[SevenNet-l3i5 (machine-learned potential)] PbSnO3 [I4/m], -3% (001) biaxial strain: volume per atom = 17.2 Å^3/atom [expt.: unstrained PbSnO3 (Fd-3m): volume = 15.39 Å³/atom (diffraction)]
[PBEsol] MgZnO2 [C2/m], 10 GPa: calculated minimum direct band gap = 2.633 eV [expt.: MgZnO2 (alloy, P63mc): band gap = 4.5 eV (film)]
[PBEsol] Zr2N2S [P63/mmc], 4.5 GPa: volume per atom = 13.9 Å^3/atom [expt.: Zr2N2S (P63/mmc) at ambient pressure: volume = 14.47 Å³/atom (diffraction)]
[PET-MAD-S 1.6 (machine-learned potential)] InH2F [P4/mmm]: volume per atom = 15.0 Å^3/atom
[PET-OMat-S (machine-learned potential)] Mo3Ru5 [Pmm2], +1.5% (001) biaxial strain: E(ε) − E(0) = 9.171 meV/atom, average in-plane stress (σxx + σyy)/2 (tensile > 0) = 6.659 GPa
[PBE] Cu2ZrBi2 [P-3m1]: electronic density of states near the Fermi level (within about 0.2 eV) = 0.417 states/eV per atom
[PET-OMat-S (machine-learned potential)] CuPt-ordered InGaSb2 [R3m], -2% biaxial strain in the (0001) plane: lowest optical phonon frequency at Γ (imaginary shown as negative) = 32.22 cm⁻¹
[r2SCAN] Hg2Cd2S3Se [P3m1]: cell length a = 4.225 Å, unit-cell parameter c = 13.79 Å, volumetric mass density = 6.238 g/cc, mean nearest-neighbour (NN) spacing = 2.574 Å, minimum first-shell coordination distance d_min of S = 2.558 Å, maximum distance from S to its first-shell neighbors = 2.582 Å
[PET-MAD-S 1.6 (machine-learned potential)] linnaeite (Co3S4), (001) biaxial strain, ε∥ = +2%, ε⊥ = 0: E(ε) − E(0) = 10.34 meV/atom, average in-plane stress (σxx + σyy)/2 (tensile > 0) = 5.574 GPa
[LDA] FePTe3, sheet, +2% uniaxial strain in its plane, at right angles to a shortest lattice vector: E_vac − E_VBM = 4.93 eV
[WC] B1 CaTe, +1% uniaxial deformation along [001]: E(ε) − E(0) = 0.833 meV/atom, uniaxial stress (tension positive) = 0.845 GPa
[PBEsol] 4H-Ge [P63/mmc], input structure in space group P63/mmc: νH = 0.224, Vickers hardness (empirical model) = 6.663 GPa, longitudinal sound speed in the polycrystalline material = 4.859 km/s, vt (polycrystal) = 2.900 km/s, Debye characteristic temperature from elastic data = 336.1 K [expt.: Ge (Fd-3m): longitudinal speed of sound = 5400 m/s; Ge (cubic, Fd-3m): Poisson's ratio = 0.278, transverse speed of sound = 3.207 km/s (0 K); Ge (diamond, Fd-3m): Knoop hardness = 800 kgf/mm² (298 K), Debye temperature = 360 K (mean value)]
[PBEsol] PtNi3Cu2Al4 [P3m1], +0.5% (10-10) biaxial strain: volume per atom = 13.7 Å^3/atom
[PBE] TaSbO5 [Cmcm]: bulk modulus B = 191 GPa
[PBEsol] BaSrF2Br2 [R-3m] (remark: doubtful): hole effective mass (harmonic mean over directions) = 4.180 m_0
[AM05] Ti2PdZn [P4/mmm], -2% (001) biaxial strain: volume per atom = 15.0 Å^3/atom
[PBE+D3] B1 MgS, +3% (001) biaxial strain: lowest optical phonon frequency at Γ (imaginary shown as negative) = 166.4 cm⁻¹, mean electronic dielectric constant ε∞ = 5.421, static refractive index n(0) averaged over directions = 2.328, birefringence (ne − no) = -0.024 [expt.: unstrained MgS (Fm-3m): refractive index = 2.268 (at 589 nm, 298 K); unstrained MgS (rock-salt, Fm-3m): electronic permittivity = 5.11]
[r2SCAN] gamma-MgH2 [Pbcn], Pca2₁ before geometry optimization: lowest optical phonon frequency at Γ (imaginary shown as negative) = 189.8 cm⁻¹, mean electronic dielectric constant ε∞ = 3.708, static refractive index n(0) averaged over directions = 1.926 [expt.: MgH2 (P42/mnm): refractive index = 1.95 (at 589 nm, middle principal value)]
[PBEsol+SOC] Sc3La [Fm-3m]: calculated band gap = 0.00 eV
[PET-OMat-S (machine-learned potential)] HgMg2Te3 [P3m1]: lowest optical phonon frequency at Γ (imaginary shown as negative) = 23.62 cm⁻¹
[PBE] Pb3GeSSe2Te, nanosheet, uniaxial strain of +1.5% parallel to the shortest primitive vector, no Poisson relaxation: hole effective mass (harmonic mean over directions) = 0.296 m_0, E(ε) − E(0) = 1.309 meV/atom, uniaxial membrane stress (negative in compression) = 0.639 N/m
[PBEsol] RuSi2 [Fm-3m], fixed CoSi2 cell (remark: without LO-TO splitting): highest-frequency Γ mode without LO–TO splitting = 401 cm⁻¹
[PBE] SnSi7C8 [R3m], +0.5% (0001) biaxial strain: hole effective mass (harmonic mean over directions) = 0.624 m_0, E(ε) − E(0) = 0.861 meV/atom, average in-plane stress (σxx + σyy)/2 (tensile > 0) = 2.532 GPa
[rVV10] TaWSSe3 [P3m1], -3.6% (11-20) biaxial strain: volume per atom = 20.1 Å^3/atom